DFT results

formula; symmetry; functional; volume [Å³ per atom]; experiment
rhombohedral CsSe₅YZn₃; R3m; DFT-r2SCAN; 26; -
hexagonal Li₃O₄P; P6₃mc; DFT-r2SCAN; 10; Li3O4P (Pnma): volume 9.93 Å³/atom (diffraction)
CsMoO3Cl; Pnma; DFT-r2SCAN; 23; -
orthorhombic C₂N₂Pd; Cmmm; HSEsol; 20; -